{"compound": "Ga₄Ir₂Sc", "space_group": "R3̄m, no. 166", "method": "DFT-PBEsol", "cell volume per atom [Å^3/atom]": 15.9}
{"compound": "FeMnMo₂V₄", "space_group": "Pmm2, no. 25", "method": "HSE12", "cell volume per atom [Å^3/atom]": 12.8}
{"compound": "Ag₃Rh₂Mg₄", "space_group": "P3̄m1, no. 164", "method": "OFR2", "cell volume per atom [Å^3/atom]": 15.9}
{"compound": "Hf4Fe2PdPtSb4", "space_group": "I-4", "method": "r²SCAN+rVV10", "cell volume per atom [Å^3/atom]": 19.6}
{"compound": "ordered Mg₀.₅Zn₀.₅Ag₂SiS₄", "space_group": "Amm2, no. 38", "method": "PET-MAD-S 1.6 (machine-learned potential)", "cell volume per atom [Å^3/atom]": 21.2}
{"compound": "ordered Be₂Hf₀.₂₅Zr₀.₇₅", "space_group": "Fmmm, no. 69", "method": "DFT-PBEsol", "cell volume per atom [Å^3/atom]": 13.2}
{"compound": "Zn3BPO7", "space_group": "Cm", "method": "SevenNet-l3i5 (machine-learned potential)", "cell volume per atom [Å^3/atom]": 11.5, "experimental value": "volume 10.90 Å³/atom (diffraction)"}
{"compound": "ordered PdIn₀.₅Ga₀.₅", "space_group": "P6₃/mmc, no. 194", "method": "DFT-PBEsol", "cell volume per atom [Å^3/atom]": 16.8}
{"compound": "SnSrO₃", "space_group": "Imma, no. 74", "method": "DFT-r2SCAN", "cell volume per atom [Å^3/atom]": 13.3, "experimental value": "SnSrO3 (Pnma): volume 13.13 Å³/atom (diffraction)"}
{"compound": "InZr₂N", "space_group": "R3̄m, no. 166", "method": "DFT-PBEsol", "cell volume per atom [Å^3/atom]": 17.0}
{"compound": "CuAg₃", "space_group": "R3̄m, no. 166", "method": "DFT-PBEsol", "cell volume per atom [Å^3/atom]": 15.4}
{"compound": "Au₂ScMg", "space_group": "Fm3̄m, no. 225", "method": "PET-OMat-S (machine-learned potential)", "cell volume per atom [Å^3/atom]": 18.7}